* chalcopyrite ZnSnP2 (space group I-42d), Cr substituting for Sn, 1 in 8: GGA-PBEsol computed maximum bandgap in the neighbourhood of the Fermi energy 0.324 eV, computed E_LUMO − E_HOMO 0.324 eV; vs expt.: undoped ZnSnP2 (I-42d): band gap = 1.69 eV (295 K, band-to-band photoluminescence)
* KHgS (space group C2/m): GGA-PBEsol (remark: doubtful) static dielectric constant κ 16
* HfZr2Zn3 (space group P4/mmm), neutral Zr vacancy, 24-atom cell, from the pure elements: LDA (remark: doubtful: it includes the strain energy of another functional's geometry) energy of formation 2.9 eV
* Nb5Au (space group P-1): SevenNet-0 (machine-learned potential) (remark: doubtful: it relaxed to a cell whose proportions differ from the given one's by over 8%) cell volume per atom 18 A^3/atom
* Ca2Au3Zn6 (space group P31m), neutral Zn-on-Au antisite (ZnAu), 33-atom cell, from the pure elements: optB88-vdW (remark: doubtful: it includes the strain energy of another functional's geometry) energy of formation 0.8 eV
* MgCu2Se2 (space group R-3m), (11-20) surface, 3.9 Å film: HSE06 computed minimum vertical band gap 2.361 eV
* Ca2Zn2SO3 (space group Pmm2): HSE06@PBE computed E_gap 2.5 eV
* Ag2PbSnCl6 (space group R3), neutral Cl vacancy (VCl) (site 1 of 2), 30-atom cell, from the pure elements: GGA-PBEsol energy of formation 2.7 eV
* CuMoO4-III (space group P-1), Hf substituting for Cu, 1 in 4: GGA-PBEsol (remark: not the ground state) energy of substitution -8.5 eV
* Li2UTe3 (space group C2/m), (010) face, 6.4 Å film: HSE06 EA 4.1 eV
* NbWV2S8 (space group Imm2): r2SCAN+D3(BJ) a-axis length 3.216 Å, unit cell dimension b 24.18 Å, length of lattice vector c 5.578 Å
* Pt5Pd (space group P4/mmm), (110) face, 3.9 Å film: HSE06 (remark: doubtful) electronic density of states near the Fermi level (within about 0.2 eV) 1.028 states/eV per atom
* Hf3TaSe4Te4 (space group Cm): r2SCAN+D3(BJ) cell volume per atom 27 A^3/atom
* chalcopyrite magnesium silicon phosphide, Mo dopant on a Mg site (MoMg), 10% Mo: PBEsol+DMFT maximum dynamically screened moment of a d shell in the paramagnetic state 0.122 μB, instantaneous d-shell moment (maximum over sites) 1.537 μB
* Ti3CoZn2 (space group P4/mmm): GGA-PBEsol electronic density of states near the Fermi level (within about 0.2 eV) 0.766 states/eV per atom, Hill shear modulus 35.71 GPa, isotropic Young's modulus in the Voigt–Reuss–Hill (VRH) scheme 98.98 GPa, elastic constant C11 188.4 GPa, elastic constant C12 124.1 GPa, elastic constant C13 129.3 GPa
* ordered Mg0.4Zn0.6S0.8Se0.2 (space group Imm2), neutral Zn vacancy (VZn) (site 1 of 3), 30-atom cell: r²SCAN total magnetic moment per cell 2 μB, maximum local spin moment 0.313 μB
* Au3AgSn3 (space group R-3), (10-11) face, 12.9 Å film: GGA-PBEsol surface energy γ 0.6 J/m2
* SnSTe (space group C2), neutral Sn-on-Te antisite (site 2 of 2), 24-atom cell, from the pure elements: r²SCAN energy of formation 0.1 eV
* HfPt6Ag (space group P4/mmm): r²SCAN computed E_gap 0.0 eV
* CrAlF6 (space group R-3), (11-20) face, 7.4 Å film: LDA valence band maximum below the vacuum level 7.8 eV
* MgVN2 (space group R-3m), (11-20) surface, 5.8 Å film: r2SCAN+D3(BJ)-ATM (remark: doubtful: it includes the strain energy of another functional's geometry) surface energy γ 2.3 J/m2
* RhNiAuIn (space group F-43m), neutral Ni vacancy (VNi), 32-atom cell, from the pure elements: MACE-MPA-0 (machine-learned potential) energy of formation 0.1 eV
* VRh2Pt (space group Ama2), neutral Rh vacancy (Vac_Rh) (next to 4 Pt, 4 Rh and 4 V), 32-atom cell: vdW-DF3-opt2 electronic density of states near the Fermi level (within about 0.4 eV) 0.854 states/eV per atom
* CoNi4Al5 (space group C2/m), (100) surface, 11.7 Å film: r2SCAN+rVV10 electronic density of states near the Fermi level (within about 0.2 eV) 0.503 states/eV per atom